Computed values

We ran MACE-MPA-0+D3(BJ) (machine-learned potential) on SnPtS2Se2 (Pm, no. 6) (remark: doubtful: it relaxed to a cell whose proportions differ from the given one's by over 8%) and found that its cell volume per atom is 22 Å3/atom.
We ran HSE06 hybrid DFT on zinc germanium diphosphide (Pmn21, no. 31) and found that its cell volume per atom is 20 Å3/atom. When ZnGeP2 (I-42d) is measured, the volume is 20.05 Å³/atom (diffraction).